Q: What does r2SCAN give for B11 TiAu in P4/nmm (+1.6% uniaxial strain along [001])?
A: The DOS near E$_F$ (about ±0.2 eV) is 0.484 states/eV per atom, the mean magnitude of the group velocity on the Fermi surface is 4.307 10⁵ m/s, the strain energy E$_s$ is 1.132 meV per atom and the σ$_{uniaxial}$ (tensile > 0) is 1.499 GPa.

Task: estimate the r2SCAN result for Nb2Mn3Au in P63/mmc.
Answer: volume per atom 14.0 Å³/atom

Task: estimate the BLYP result for CoAu$_2$AgIn$_2$ in R3m, No. 160 (fixed PdAu$_2$AgIn$_2$ cell).
Answer: DOS near E$_F$ (about ±0.2 eV) 0.806 states/eV per atom, DOS spin polarization near E$_F$ -55.14 % and maximum atom-resolved spin moment 1.722 Bohr magnetons

As measured, unstrained Cu4O3 (I41/amd) has a volume of 12.09 Å³/atom (diffraction).
Task: estimate the PBEsol result for Cu$_4$O$_3$ in I4$_1$/amd, No. 141 (uniaxial strain ε = +0.75% along [100]) (remark: doubtful).
Answer: volume per atom 11.8 Å³/atom

Task: estimate the N12 result for Fe$_2$CoB$_2$ in Immm, No. 71 (remark: doubtful: it includes the strain energy of another functional's geometry).
Answer: E$_f$ -0.40 eV/atom

Task: estimate the r2SCAN result for Na2SrSe2 in P-3m1 (+2% biaxial strain in the (11-20) plane).
Answer: effective mass of electrons 0.25 m_0

Task: estimate the PBEsol result for Ti$_2$Rh$_2$Co$_2$ZnAl in P-4m2, No. 115.
Answer: volume per atom 12.8 Å³/atom

Q: What does rVV10 give for C$_8$H$_7$NO$_2$ in P2$_1$, No. 4 (under 0.5 GPa pressure)?
A: The lowest Γ-point phonon frequency excluding acoustic modes (imaginary reported as negative) is 48.62 cm⁻¹.

Q: What does PBEsol+U give for MgLaNi$_2$P$_2$ in P-3m1, No. 164?
A: The DOS near E$_F$ (about ±0.2 eV) is 0.479 states/eV per atom.

Task: estimate the LDA result for FeRuPt$_4$Ni$_4$ in P4mm, No. 99.
Answer: net spin moment 0.56 μB/atom

Q: What does r2SCAN+SOC give for Pd$_3$S in Cmcm, No. 63 (uniaxial strain ε = +3% along [100])?
A: The calculated bandgap energy is 0.00 eV.

Task: estimate the PET-MAD-S 1.6 (machine-learned potential) result for Fr3RbCu4 in Pmmm (on the lattice of Fr3RbAu4).
Answer: Voigt–Reuss–Hill shear modulus 4.96 GPa, E$_{Hill}$ 13.19 GPa, VRH Poisson's ratio 0.331, longitudinal wave velocity of the polycrystalline aggregate 1.923 km s⁻¹, v$_t$ (polycrystal) 0.968 km s⁻¹ and Debye temperature derived from elastic moduli 94.82 K

Task: estimate the vdW-DF2 result for Sr$_2$CdGeN in P2$_1$/m, No. 11.
Answer: DOS near E$_F$ (about ±0.2 eV) 0.475 states/eV per atom

Task: estimate the WC result for HfNiAgAl in F-43m, No. 216 (fixed TiNiAgAl cell).
Answer: net spin moment 0.00 μB/atom

Experimentally, unstrained TiSe2 (P-3m1) has a volume of 21.80 Å³/atom (diffraction).
Task: estimate the vdW-DF result for 1T-titanium diselenide in P-3m1, No. 164 (uniaxial strain ε = +0.75% along [1-100]).
Answer: volume per atom 24.6 Å³/atom

Q: What does GLLB-SC give for HfPdPb in F-43m, No. 216 (remark: doubtful: the gap is so narrow that the bands may be inverted)?
A: The effective mass of electrons is 0.44 m_0.

Q: What does r2SCAN give for BaTiRuO$_6$ in P-31c, No. 163?
A: The DOS near E$_F$ (about ±0.4 eV) is 0.295 states/eV per atom, the DOS spin polarization near E$_F$ is 99.24 %, the maximum atom-resolved spin moment is 1.452 Bohr magnetons and the total energy with respect to the P312-ordered phase is 0.057 meV per atom.

Task: estimate the r2SCAN+SOC result for Ni8AuInSn2 in P3m1.
Answer: volume per atom 13.4 Å³/atom

Q: What does HSE06 give for Mn$_6$FeInO$_2$ in Fm-3m, No. 225?
A: The DOS near E$_F$ (about ±0.2 eV) is 0.294 states/eV per atom, the DOS spin polarization near E$_F$ is 41.77 % and the maximum atom-resolved spin moment is 4.075 Bohr magnetons.

Task: estimate the r2SCAN result for Sc2Co3Ir3B4 in P6/mmm.
Answer: DOS near E$_F$ (about ±0.4 eV) 0.403 states/eV per atom, DOS spin polarization near E$_F$ 19.77 % and maximum atom-resolved spin moment 0.728 Bohr magnetons

As measured, WNi4 (I4/m) has a volume of 11.67 Å³/atom (diffraction).
Task: estimate the LDA result for D1a WNi$_4$.
Answer: volume per atom 11.0 Å³/atom

Q: What does r2SCAN give for SrTiNiAs$_2$ in C2, No. 5?
A: The volume per atom is 20.4 Å³/atom.

Q: What does MEAM (force field) give for CoV in Pm-3m, No. 221 (uniaxial strain ε = -0.5% along [110])?
A: The volume per atom is 11.3 Å³/atom.

Q: What does r2SCAN give for Nb2MoO8 in Cmm2 (+1% biaxial strain in the (001) plane) (remark: doubtful: two programs disagree under PBEsol)?
A: The strain energy E$_s$ is 3.914 meV per atom.

Q: What does HSE06 give for Y$_3$NiIn$_5$ in P-62m, No. 189?
A: The DOS near E$_F$ (about ±0.2 eV) is 0.247 states/eV per atom, the Voigt–Reuss–Hill shear modulus is 50.95 GPa, the E$_{Hill}$ is 124.3 GPa, the C11 is 132.6 GPa, the C12 is 43.94 GPa and the C13 is 47.96 GPa.

Q: What does WC give for Ge$_6$Se$_5$Te in C2/m, No. 12 (under 0.5 GPa pressure)?
A: The volume per atom is 23.1 Å³/atom.

Task: estimate the PBEsol result for RbScGaF$_7$ in Amm2, No. 38.
Answer: strong-absorption edge at α = 10 × 10⁴ cm⁻¹ 6.347 eV, R at 589 nm 5.407 %, n at 589 nm 1.606, extinction coefficient at 589 nm 0.000, n at 193 nm 1.938 and extinction coefficient at 193 nm 0.168

Q: What does HSE06 give for Ni$_2$ZnSi$_2$ in C2/m, No. 12?
A: The volume per atom is 13.6 Å³/atom.

Task: estimate the PBEsol result for Sr$_2$OPo in P4/nmm, No. 129.
Answer: directionally averaged hole effective mass (harmonic mean) 0.497 m_0, Voigt–Reuss–Hill shear modulus 20.40 GPa, E$_{Hill}$ 53.07 GPa, C11 73.44 GPa and C12 57.90 GPa

Task: estimate the PBEsol result for PtPdSi$_2$ in P2$_1$/m, No. 11 (+2.4% equibiaxial strain in (010)).
Answer: DOS near E$_F$ (about ±0.2 eV) 0.264 states/eV per atom, strain energy E$_s$ 9.921 meV per atom and direction-averaged in-plane stress σ$_{ip}$ (positive for tension) 4.319 GPa

Task: estimate the HSE06 result for LiZrPtGa in F-43m, No. 216.
Answer: calculated bandgap energy 1.82 eV

Q: What does SevenNet-l3i5 (machine-learned potential) give for SrYZn$_2$Ga$_2$ in P-3m1, No. 164?
A: The volume per atom is 22.8 Å³/atom.